Simulation summary

Calculations on CoTa2 [I4/mcm] with r²SCAN (remark: without LO-TO splitting) yield a top zone-centre optical mode of 327 cm-1. Calculations on C6H16Cl2N2 [P21/c] with r2SCAN+rVV10 (remark: without LO-TO splitting) yield a top zone-centre optical mode of 3129 cm-1. With r²SCAN, we obtain for TiZnO3 [R-3c] (remark: has imaginary modes; without LO-TO splitting) a top zone-centre optical mode of 768 cm-1. Calculations on Ga3AlN4 [P-43m] with r²SCAN (remark: without LO-TO splitting) yield a top zone-centre optical mode of 712 cm-1. With r²SCAN, we obtain for diopside (MgCaSi2O6) (remark: without LO-TO splitting) a top zone-centre optical mode of 1069 cm-1. In experiments on it, the highest zone-centre phonon is 1074 cm⁻¹ (powder, FTIR absorption peak). Calculations on perovskite RhBiO3 with r²SCAN (remark: without LO-TO splitting) yield a top zone-centre optical mode of 583 cm-1. Calculations on V2CrS6 [P2/c] with r2SCAN+rVV10 (remark: without LO-TO splitting) yield a top zone-centre optical mode of 441 cm-1. With r²SCAN, we obtain for CuGeAsS [R3m] (remark: without LO-TO splitting) a top zone-centre optical mode of 379 cm-1. With r2SCAN+rVV10, we obtain for AgPSe3 [C2/m] (remark: without LO-TO splitting) a top zone-centre optical mode of 466 cm-1. With r²SCAN, we obtain for ZnSe [R3m] (remark: without LO-TO splitting) a top zone-centre optical mode of 228 cm-1. Experiment gives ZnSe (zinc blende, F-43m) a highest zone-centre phonon of 205 cm⁻¹ (powder, 300 K, Raman scattering). With r²SCAN, we obtain for melilite-type ZnBa2Ge2O7 (remark: without LO-TO splitting) a top zone-centre optical mode of 837 cm-1. With r²SCAN, we obtain for CuVO3F [P-1] (remark: without LO-TO splitting) a top zone-centre optical mode of 982 cm-1.